First-principles data

crystal; symmetry; expt.; functional; volume [Å³/atom]
Sc7V9O24; No. 1; -; r2SCAN+U; 11.1
Sr2Pd3Bi5; No. 72; -; r2SCAN+rVV10; 27.0
L12 Fe3Pt; No. 221; volume 14.49 Å³/atom (diffraction); r²SCAN; 13.1
Sc3HfSi8; No. 25; -; r²SCAN; 16.6
gadolinium zirconate; No. 227; -; r2SCANh; 13.4
La7Pb3O2; No. 65; -; r²SCAN; 27.4
Zr2Pd2Au; No. 63; -; r²SCAN; 18.3
orthorhombic silicon disulfide; -; volume 24.96 Å³/atom (diffraction); HSE06+D3; 23.2
BaCuCl3; No. 14; -; r2SCAN+rVV10; 25.5
Sc3Se3S; No. 214; -; r²SCAN; 22.0
Rb2NaTmCl6; No. 225; Rb2NaTmCl6 (P4/nbm): volume 29.38 Å³/atom (diffraction); r2SCAN+rVV10; 28.6
LiCaUF8; No. 82; -; r2SCAN+U; 13.6